DFT-r2SCAN gives zinc-blende ZnS a magnetic moment of 0.00 μ_B/atom.
DFT-HSE06 predicts that Ca3V2H4Si2O8 (I41/acd) has a theoretical bandgap energy of 3.47 eV.
As measured, Cd2ZnSe3 (alloy, P63mc) has a band gap of 1.99 eV (295 K, photoluminescence). DFT-HSE06 predicts that monoclinic Cd2ZnSe3 (Cc) has a theoretical smallest direct band-gap energy E_g,dir of 1.69 eV, a theoretical E_g (with SOC) of 1.55 eV, a density of 5.43 g/cc and an energy relative to competing phases of 7 meV atom⁻¹.
DFT-r2SCAN predicts that trigonal Sc4Co7Ge (P-3m1) has a bulk modulus B_0 of 135 GPa.
DFT-HSE06 predicts that orthorhombic Cu2Ta4O11 (C2221) has a formation energy from the elements of -2.48 eV/atom.
DFT-r2SCAN gives the (100) surface of chalcopyrite BeSnP2 an ionization energy of 5.50 eV.
DFT-r2SCAN predicts that cubic Ni2Pd (Fd-3m) has a density of 10.24 g/cc, an energy relative to competing phases of 82 meV atom⁻¹, a cohesive energy of 4.38 eV/atom and a density of states at the Fermi energy of 1.37 per eV per atom.
G0W0@r2SCAN gives double perovskite Sr2AlTaO6 (Fm-3m) a theoretical smallest vertical QP gap minus fundamental QP gap (G₀W₀ without e–h interaction) of 0.00 eV.